Calculated properties

With r²SCAN+rVV10, we obtain for calcite CaCO3 (space group R-3c) a cell volume per atom of 12.1 Å³ per atom. Measurements on it find a volume of 12.27 Å³/atom (diffraction). With vdW-DF-cx, we obtain for cubic KH (space group Fm-3m) a cell volume per atom of 22.6 Å³ per atom. As measured, it has a volume of 23.15 Å³/atom (diffraction). With HSE06+D3, we obtain for rhombohedral Sn4As3 (space group R-3m) a cell volume per atom of 24.0 Å³ per atom. In experiments on Sn4As3 (R-3m), the volume is 24.76 Å³/atom (diffraction). Calculations on cubic CaB6 (space group Pm-3m) with RPBE yield a cell volume per atom of 10.4 Å³ per atom. Experimentally, it has a volume of 10.21 Å³/atom (diffraction). Calculations on monoclinic Ba6BiB3S12 (space group P21/c) with RPBE (remark: it relaxed far from the starting structure) yield a cell volume per atom of 28.2 Å³ per atom. Experimentally, it has a volume of 25.68 Å³/atom (293 K, diffraction). Calculations on monoclinic ZrO2 with MS2 yield a cell volume per atom of 11.8 Å³ per atom. In the lab, it shows a volume of 11.88 Å³/atom (diffraction). With DFT-HSE06, we obtain for orthorhombic LuNiSi3 (space group Cmmm) a cell volume per atom of 15.6 Å³ per atom. With DFT-HSE06, we obtain for tetragonal LiBa4Ga5Se12 (space group P-421c) a cell volume per atom of 28.1 Å³ per atom. When it is measured, the volume is 27.35 Å³/atom (93 K, diffraction). With OFR2, we obtain for USi2 (space group I41/amd) a cell volume per atom of 18.1 Å³ per atom. Experiment gives it a volume of 18.14 Å³/atom (diffraction). Calculations on β-UO3 with r²SCAN+D3 yield a cell volume per atom of 15.2 Å³ per atom. Experiment gives UO3 (Pm-3m) a volume of 17.82 Å³/atom (diffraction). Calculations on NaCl-type NaH with revPBE+D3 yield a cell volume per atom of 12.9 Å³ per atom. When it is measured, the volume is 14.53 Å³/atom (diffraction). With DFT-PBE, we obtain for hexagonal YMnO3 (space group P63cm) a cell volume per atom of 12.6 Å³ per atom. Measurements on it find a volume of 12.52 Å³/atom (200 K, diffraction). Calculations on orthorhombic La4FeSb2S10 (space group Pbcm) with r²SCAN0 yield a cell volume per atom of 22.8 Å³ per atom. Experimentally, it has a volume of 22.43 Å³/atom (293 K, diffraction). With revPBE, we obtain for tetragonal BaCuTeF (space group P4/nmm) a cell volume per atom of 24.3 Å³ per atom. With r²SCAN+D4, we obtain for orthorhombic CsBi3Se5 (space group Pnma) a cell volume per atom of 32.7 Å³ per atom. In experiments on CsBi3Se5 (Pnma), the volume is 32.86 Å³/atom (293 K, diffraction). With optB86b-vdW, we obtain for galena (PbS) (space group Fm-3m) a cell volume per atom of 26.4 Å³ per atom. Measurements on it find a volume of 25.98 Å³/atom (200 K, diffraction).